Simulation summary

The (01-12) surface of V7W in R-3m was studied in r²SCAN, where its E_vac − E_F equals 4.69 eV.

Within r²SCAN, SrRhSiN in P4/nmm is found to have a density ρ of 5.73 g cm⁻³, an atomisation energy per atom of 5.35 eV/atom and an electronic density of states at the Fermi level N(E_F) of 0.077 per eV per atom.

Within r2SCAN+DMFT at 600 K with a fixed double counting, paramagnetic, ZrTa2C2 in C2/c is found to have an energy gap from paramagnetic DMFT of 0.0 eV, a m*/m_band (DMFT) of 1.04, a Sommerfeld constant per formula unit calculated within DMFT of 4.8 mJ/(mol K²) and an instantaneous local moment from dynamical mean-field theory of 1.634 μ_B.

The (081) facet of Nb2Ta3B6 in Cmmm was studied in r²SCAN, where its E_vac − E_F equals 4.59 eV.

Within the RPA on the volume (on r2SCAN's orbitals), perovskite ScYO3 is found to have an equilibrium volume V_0 within the random phase approximation (RPA) of 12.22 Å^3/atom.

BiGeTe3 in P-31m was studied in r2SCAN+D4, where its density ρ equals 6.40 g cm⁻³ and its formation energy with respect to competing phases equals -33 meV/atom.

Within HSE06, BaLi2SiS4 in I-42m is found to have a theoretical minimum direct energy gap of 3.71 eV.

Within r2SCAN+rVV10, half-Heusler PdScSb is found to have a ΔE (PbFCl-type phase − this phase) of 124 meV/atom.

Al2Ba3O5F2 in I4/mmm was studied in r²SCAN, where its ΔE_f equals -3.37 eV/atom.

Within r²SCAN, LiRbS in P4/nmm is found to have a shear modulus of 16 GPa and a tensile modulus of 41 GPa.

Within r²SCAN, RbCO2F in P21/c is found to have a volume per atom of 17.5 Å^3/atom.

BaGdSb in P4/nmm was studied in r²SCAN, where its net spin moment equals 2.98 μ_B/atom.

Al7Ag5Pr in Imm2 was studied in r²SCAN, where its volume per atom equals 17.8 Å^3/atom.

Within G₀W₀@HSE06, Al2CoO4 spinel is found to have a minimum direct quasiparticle gap within a single spin channel (G_0W_0, HSE06 starting point) of 6.49 eV, a spin splitting of the conduction band edge (HSE06+G0W0) of 0.00 eV, a G₀W₀(HSE06) fundamental gap of 6.14 eV and a splitting between majority- and minority-spin valence band edges in HSE06-based G0W0 of 0.00 eV. Experimentally, Al2CoO4 (Fd-3m) has a band gap of 3.9 eV (powder, nanostructure, diffuse reflectance).

Within derived from the RPA on the volume (on r2SCAN's orbitals), ThMg2Si2 in P4/mmm is found to have a RPA-calculated Th mass loading per unit volume of 3.78 g cm⁻³.

Within r²SCAN, Ag2CdSnTe3S in Cm is found to have a density ρ of 5.71 g cm⁻³, a formation energy with respect to competing phases of 25 meV/atom and an atomisation energy per atom of 2.78 eV/atom.